Computed values

orthorhombic InNiMg (100) [Pnma, orthorhombic], slab thickness = 4.3 Å by HSE06 hybrid DFT (remark: doubtful: it includes the strain energy of another functional's geometry) → E_surf 1.0 J/m²
pyrochlore lutetium stannate, cadmium at the lutetium position, 1 out of 8 by HSE06 hybrid DFT → calculated largest energy gap near the Fermi level 4.037 eV, calculated E_gap (HOMO-LUMO) 0.000 eV, total spin magnetic moment of the cell 1 μB, maximum local spin moment 0.078 μB
cubic Sr4LiB3N6 [Im-3m, cubic], neutral boron monovacancy, supercell of 28 atoms by DD-RSH-CAM → calculated E_gap (HOMO-LUMO) 2.160 eV, total spin magnetic moment of the cell 1 μB, maximum local spin moment 0.266 μB
ceria (cerium dioxide) by LDA (VWN) → calculated direct band gap 2.075 eV [expt.: smallest direct gap 3.27 eV (cubic fluorite, powder, UV-vis absorption)]
D022 TaAl3 [I4/mmm], La substituting for Ta, 1 in 9 by r2SCAN meta-GGA → electronic DOS in a window of about ±0.4 eV centered on the Fermi energy 0.210 states/eV per atom
orthorhombic iridium tetrafluoride (IrF4) [Fdd2, orthorhombic], (100)-oriented surface, slab thickness = 11.7 Å by HISS → CBM depth below vacuum 6.5 eV
tetragonal Co4LaCaGe4 (101) [P4/mmm, tetragonal], slab thickness = 14.8 Å by GGA-PBEsol → E_surf 1.6 J/m²
tetragonal Fe3MnN4 [I-42m, tetragonal], neutral manganese on the iron site (site 2 of 2), pure-element reservoirs, 32-atom supercell by r2SCAN meta-GGA (remark: doubtful) → formation enthalpy -1.4 eV
trigonal SnTiS2Se2 [P-3m1, trigonal], niobium at the titanium position, 1 out of 4 by SCAN (remark: doubtful: it includes the strain energy of another functional's geometry) → substitution energy E_sub 1.2 eV
trigonal Sn2Ta [P3212, trigonal], arsenic at the tin position, 1 out of 18 by DFT-LDA → electronic DOS in a window of about ±0.4 eV centered on the Fermi energy 0.425 states/eV per atom
ordered Sn0.5Ge0.5Se, 2D form by r2SCAN meta-GGA → ionization energy 4.3 eV
ZnO2 [Pa-3], Pd substituting for Zn, 1 in 16 by HSE06 hybrid DFT → substitution energy E_sub 2.7 eV